First-principles data

cubic LiPd2Sn (Fm-3m), Zn_Li center, site fraction 1/8 by AM05 => D(E) averaged from about 0.4 eV below to about 0.4 eV above EF 0.408 states/eV per atom
trigonal PtNiAl3 (P3m1) by r2SCAN+rVV10 => D(E) averaged from about 0.2 eV below to about 0.2 eV above EF 0.191 states/eV per atom, G_VRH 89.49 GPa, Hill-averaged Young's modulus 225.7 GPa, second-order elastic constant C11 258.9 GPa, second-order elastic constant C12 101.4 GPa, second-order elastic constant C13 94.04 GPa
Ti4TeS3 (P-6m2) by GGA-PBE => formation enthalpy -1.2 eV/atom
monoclinic TiPt2S2Se4 (Cm), nanosheet, thickness 1 layer by PBE+D3(BJ) => hole effective mass (harmonic mean over directions) 0.329 m_0
orthorhombic CoPtNi (Imm2) by PET-OMat-S (machine-learned potential) => cell volume per atom 13 Å3/atom
orthorhombic AsNbO4 (Pna21) by GGA-PBEsol => formation enthalpy -2.1 eV/atom
orthorhombic NaAlAsI(110) slab (Fmmm), 11.7 Å thin film by HSE06@PBE => calculated band-gap energy 1.3 eV
trigonal CdSiCTe(11-20) slab (P3m1), 7.7 Å thin film by GGA-PBEsol => mean nearest-neighbour distance 2.068 Å, distance between the top and bottom atomic planes of the slab 6.262 Å, smallest interatomic separation 1.740 Å
osbornite (TiN), (001) surface, 12.6 Å thin film by GGA-PBEsol => D(E) averaged from about 0.2 eV below to about 0.2 eV above EF 0.352 states/eV per atom
ScGaF6 (R-3) by SCAN => average electron effective mass 1.02 m_0
hexagonal MgTiB4(11-20) slab (P6/mmm), 4.5 Å thin film by LDA => mean nearest-neighbour distance 1.892 Å, distance between the top and bottom atomic planes of the slab 3.392 Å, smallest interatomic separation 1.620 Å
Sn2SiGeO8 (P1) by MACE-MPA-0+D3(BJ) (machine-learned potential) => Debye temperature ΘD from the average sound velocity 308.4 K
MgAg2Al (Fm-3m) by GGA-PBEsol => D(E) averaged from about 0.4 eV below to about 0.4 eV above EF 0.238 states/eV per atom
monoclinic Ti3GaAl2(001) slab (P2/m), 6.9 Å thin film by LDA => work function 4.6 eV
TiTaSi2 (Immm), (100) surface, 3.5 Å film by GGA-PBEsol => D(E) averaged from about 0.2 eV below to about 0.2 eV above EF 0.882 states/eV per atom
Mo2S3Se (P21/m), sheet, 2 layers by PET-OMat-S+D3(BJ) (machine-learned potential) => cleavage energy Ecl 0.5 J m-2
monoclinic AuCu2Sn3 (Cm) by GGA-PBEsol => D(E) averaged from about 0.4 eV below to about 0.4 eV above EF 0.379 states/eV per atom
zinc blende HgTe by LDA => cell volume per atom 34 Å3/atom [experiment: volume = 33.70 Å³/atom (diffraction)]
Cd2PbBr6, nanosheet by GGA-PBEsol (remark: doubtful: the cell and its end members may not have kept one structure) => alloy formation energy referenced to the corresponding PbBr2 and CdBr2 sheets 7.424 meV per atom
orthorhombic HfTi3Si2Ge2 (Fmmm) by GGA-PBE => D(E) averaged from about 0.4 eV below to about 0.4 eV above EF 0.629 states/eV per atom
trigonal Sn5SiGe6 (P3m1) by GGA-PBEsol => length of lattice vector a 4.224 Å, lattice constant c 21.17 Å
TiNbO4 (I-4m2) by GGA-PBEsol => magnetic moment per atom 0.1 μB/atom
CdO (Fm-3m), (001) surface, 11.7 Å film by GGA-PBEsol => calculated band-gap energy 0.0 eV [experiment: bulk CdO (rocksalt, Fm-3m): band gap = 0.84 eV (300 K, indirect)]
orthorhombic SrBiO2Cl(100) slab (Cmcm), 5.7 Å thin film by r²SCAN => calculated band-gap energy 2.9 eV [experiment: bulk SrBiO2Cl (Cmcm): band gap = 3.5 eV (powder)]
Rb2PdC2 (P-3m1), (11-20) surface, 5.3 Å film by GGA-PBE => ionization potential (IP) 1.1 eV
cubic KNaBiNbO6 (F-43m) by HSE06@PBE => calculated band-gap energy 2.4 eV
HfZrSi2O8 (Pm), neutral O vacancy (site 4 of 8), 24-atom cell by HSE (remark: doubtful) => calculated largest spacing between adjacent energy levels near the Fermi level 2.748 eV
rhombohedral InBP2(11-20) slab (R3m), 7.4 Å thin film by GGA-PBE => E_vac − E_CBM 4.4 eV
Ga2AlAsSb2, (010) film, about 9 Å thick ({100} on the underlying tetragonal axes), with P for the outermost As by HSE06@PBE => calculated smallest direct gap 1.252 eV
triclinic Hf2NbWO8 (P1) by PET-MAD-S 1.6 (machine-learned potential) => cell volume per atom 11 Å3/atom
orthorhombic GeSe2 (Fdd2) by GGA-PBE => length of lattice vector a 8.574 Å, unit-cell edge length b 8.579 Å, lattice constant c 9.654 Å, ρ_calc 4.313 g/cm³, mean nearest-neighbour distance 2.402 Å, mean nearest-neighbour (NN) distance of germanium for a coordination number of 4 2.402 Å [experiment: GeSe2 (amorphous): density = 4.22 g/cm³]
rhombohedral Li2TaNbO6 (R3), neutral v_Ta center, 40-atom simulation cell, with respect to the elemental phases by MACE-MPA-0 (machine-learned potential) => defect formation energy 14.6 eV